Calculated properties

Task: estimate the r2SCAN result for AgBe3AlO5 in P-3m1.
Answer: bulk modulus B0 202 GPa

Task: estimate the r²SCAN+rVV10 result for 2H-tungsten sulfide selenide.
Answer: rigidity modulus 41 GPa and elastic modulus (E) 99 GPa

Q: What does r2SCAN give for Sc4Zr2Si3B3Se3 in P-62m?
A: The mass per unit volume is 5.03 g/cc, the cohesive energy per atom is 5.67 eV atom⁻¹ and the N(EF) is 0.164 per eV per atom.

Q: What does PBEsol give for cubic SrVO3 in Pm-3m (remark: the magnetic order is undecided)?
A: The largest atom-resolved magnetic moment is 0.14 Bohr magnetons, the μ0M is 0.04 T, the absolute spin polarisation at the Fermi level is 7 % and the min(E_non-FM) − EFM is 2 meV per magnetic atom.

Task: estimate the r²SCAN, from the optical spectrum result for Mg12Ti3CO13N in P3m1 (wavelength: 555, thickness: 200).
Answer: Drude plasma frequency 1.92 eV

Task: estimate the r²SCAN with the gap of HSE06, with independent particles result for LuHf3NiRh3Bi4 in R3m.
Answer: film k at 365 nm 2.54 and film n at 365 nm 3.76

Q: What does r²SCAN+rVV10 give for ZnGaAl2 in P4/mmm?
A: The cell volume per atom is 15.7 A^3/atom.

Q: What does r2SCAN give for ScPt2Sn in Fm-3m?
A: The mass per unit volume is 12.97 g/cc, the energy above the lowest-energy combination of other phases is 97 meV atom⁻¹, the cohesive energy per atom is 5.57 eV atom⁻¹ and the N(EF) is 0.47 per eV per atom.

Q: What does Boltzmann equation in PBEsol give for wurtzite aluminium nitride in P6_3mc (temperature: 300, grain: 20)?
A: The isotropic average of κph at T = 300 K from the Peierls-Boltzmann equation at the PBEsol level is 312.93 W m-1 K-1, the lowest directional κL at 300 K from the PBEsol phonon Boltzmann transport equation is 288.20 W m-1 K-1, the κL,max/κL,min at 300 K from the PBEsol phonon BTE is 1.13, the average fractional linewidth Γ/ω at T = 300 K from the phonon BTE with PBEsol force constants is 0.21 %, the relative contribution of phonon coherences to the lattice thermal conductivity at 300 K (BTE, PBEsol) is 0.03 % and the PBEsol mean LTC in 20 nm grains at 300 K from Boltzmann transport theory is 35.18 W m-1 K-1.
Experiment gives it a thermal conductivity of 285 W/(m K) (hexagonal).

Q: What does r2SCAN give for C54 niobium disilicide?
A: The ΔEf is -0.51 eV atom⁻¹.
Experimentally, NbSi2 (P6222) has a formation enthalpy of -161 kJ/mol (give or take 0.017, at 298 K).

Task: estimate the PBEsol result for Dy3PbB in Pm-3m.
Answer: cell volume per atom 24.5 A^3/atom

Task: estimate the r²SCAN+rVV10 result for V2WO8 in Pmmn (remark: without LO-TO splitting).
Answer: highest optical phonon frequency at Γ 1003 cm-1

Task: estimate the HSE06 result for BaGa(BO3)F2 in P6_3/m.
Answer: calculated energy gap 7.27 eV

Q: What does HSE06 give for ZnInGaAsPS in Cm?
A: The calculated minimum direct energy gap is 1.55 eV.

Task: estimate the PBEsol result for a (110)-oriented Cs5V2Se6 surface in C2/m.
Answer: IP 2.17 eV

Q: What does r²SCAN+rVV10 give for TlAgBi2Te4 in R-3m?
A: The rigidity modulus is 15.2 GPa and the elastic modulus (E) is 40.8 GPa.